First-principles data

LuPt2In (P63/mmc) by DFT (r2SCAN) => mean atomic volume 19.6 A^3/atom
H-LaBO3 (P21/m) by r2SCAN+rVV10 => mean atomic volume 12.7 A^3/atom [measured: volume 12.86 Å³/atom (diffraction)]